Simulation summary

* Ra3Au2 (space group C2/m): r2SCAN computed band gap 0.0 eV
* tetragonal Ga2 La2 O7 Sr1 (space group #139): HSE06 computed band gap 4.7 eV
* tetragonal Ga1 Li1 S2 (space group #122): r2SCAN computed band gap 3.6 eV [experimental value: Ga1 Li1 S2 (Pna21): band gap 4.15 eV]
* trigonal Hg1 K1 Li1 S2 (space group #156): evGW0 computed band gap 2.2 eV
* orthorhombic Ge4 K2 Na1 Pt1 (space group #59): r²SCAN+rVV10 computed band gap 0.0 eV
* β-CdUO$_{4}$: HSE06 computed band gap 3.9 eV
* tetragonal Bi1 La1 O2 Se1 (space group #107), spin-unpolarized: r2SCAN computed band gap 1.8 eV
* rhombohedral Ac2 I1 P1 (space group #166): LDA computed band gap 0.0 eV
* hexagonal In1 Lu3 (space group #194): r2SCAN computed band gap 0.0 eV
* monoclinic Br4 Ca1 Pb1 Sb2 (space group #11): HSE06 computed band gap 1.6 eV
* cubic K2 O6 Re1 Sc1 (space group #225): DD-r²SCANH with spin-orbit coupling computed band gap 3.1 eV
* orthorhombic Ge1 Se1 Te3 Zr1 (space group #36): HSE06 computed band gap 0.9 eV
* rhombohedral Al6 H4 Li5 (space group #166): r²SCAN+rVV10 computed band gap 0.0 eV
* rhombohedral Ca1 O2 Tl2 (space group #166): DD-r²SCANH with spin-orbit coupling computed band gap 2.9 eV
* orthorhombic Ge1 Pt1 S1 (space group #29): r²SCAN+rVV10 computed band gap 1.1 eV
* o-SiP$_{2}$ (space group #62): HSE06 computed band gap 2.1 eV [experimental value: optical gap 2.06 eV (5.5 K, A-exciton photoluminescence)]